Simulation summary

DFT-PBE predicts that a (100)-oriented BaAl₄ surface (I4/mmm, tetragonal) (11.4 Å film) has an E_vac − E_F of 3.47 eV. WC gives Sb substituting for Te in a sheet of Ga2TeSe (under +0.5% of biaxial strain in its plane, 25% Sb) (remark: doubtful) an E_vac − E_F of 5.64 eV. DFT-PBEsol predicts that a (112̄0)-oriented MgPb₃ surface (P6̄m2, hexagonal) (5.3 Å film) has an E_vac − E_F of 3.94 eV. DFT-PBEsol gives the (311) surface of Cu (Fm-3m) (14.0 Å film) an E_vac − E_F of 4.57 eV. As measured, it has a work function of 4.42 eV ((311) face). DFT (LDA) gives neutral antisite molybdenum on the selenium sublattice (Mo_Se) in a sheet of MoSeTe (36-atom cell) (remark: doubtful) an E_vac − E_F of 4.44 eV. DFT-PBE gives a (010) film of ZrNi (about 15 Å thick, with Ti for the outermost Zr) an E_vac − E_F of 4.00 eV. rev-vdW-DF2 gives a sheet of WSeTe (P63mc) (4 layers) (remark: doubtful) an E_vac − E_F of 5.52 eV. DFT-r2SCAN gives an ultrathin sheet of TiSnSe₄ (Pmn2₁, orthorhombic) (1 layer) an E_vac − E_F of 5.95 eV. DFT-PBEsol predicts that a (100)-oriented TiSi2-type TiGe₂ surface (6.2 Å film) has an E_vac − E_F of 4.08 eV. DFT-PBE gives a (112̄0)-oriented TaMoN₂ surface (P6₃/mmc, hexagonal) (7.3 Å film) an E_vac − E_F of 4.02 eV. DFT-HSE06 predicts that a (100)-oriented ScNbSi₂ surface (Pmn2₁, orthorhombic) (7.4 Å film) has an E_vac − E_F of 3.81 eV. rev-vdW-DF2 gives antimony replacing selenium (Sb_Se) (next to 2 Ti and 1 Zr) in a sheet of ZrTiSe₄ (1 in 24) an E_vac − E_F of 5.49 eV. DFT-PBE predicts that a (110) film of Li2GaPTe (about 10 Å thick (on the ordered crystal's own axes), with Cu for the outermost Li) has an E_vac − E_F of 4.94 eV. DFT (LDA) predicts that a (001)-oriented Li₄RhH₄ surface (I4/m, tetragonal) (4.1 Å film) has an E_vac − E_F of 2.87 eV. DFT-PBE gives a (111)-oriented cubic TiH₂ surface (23.0 Å film) an E_vac − E_F of 4.14 eV. DFT-PBEsol gives a (110)-oriented NiAg₃ surface (P4/mmm, tetragonal) (8.0 Å film) an E_vac − E_F of 4.55 eV. DFT-PBE gives a (0001)-oriented C40 TaSi₂ surface (P6₂22, hexagonal) (6.6 Å film) an E_vac − E_F of 4.20 eV. Experiment gives TaSi2 (P6222) a work function of 4.71 eV (298 K). PBE+D3(BJ) predicts that an ultrathin sheet of NiTe (R3̄m, rhombohedral) (3 layers) has an E_vac − E_F of 4.50 eV. PBE+D3(BJ) gives a (101)-oriented CuO surface (P4₂/mmc, tetragonal) (7.7 Å film) an E_vac − E_F of 5.43 eV. As measured, CuO (C2/c) has a work function of 5.34 eV (photoemission). rev-vdW-DF2 gives a (110)-oriented IrCuAl₂ surface (Cmme, orthorhombic) (10.8 Å film) an E_vac − E_F of 5.04 eV. DFT-PBEsol gives the (11-20) surface of FeCoNi (P3m1) (6.2 Å film) an E_vac − E_F of 4.44 eV. HSEsol predicts that an ultrathin sheet of GeBiSbSe₄ (R3m, rhombohedral) (2 layers) (remark: doubtful: the step to a band edge, which was taken from another method's bands, may not hold here) has an E_vac − E_F of 6.24 eV. DFT-PBE gives a slab cut parallel to the (111) plane of PdAl₂ (about 14 Å thick) an E_vac − E_F of 4.22 eV. DFT-PBE gives an ultrathin sheet of HfTiS₂Se₂ (Cm, monoclinic) (2 layers) (remark: doubtful) an E_vac − E_F of 5.49 eV.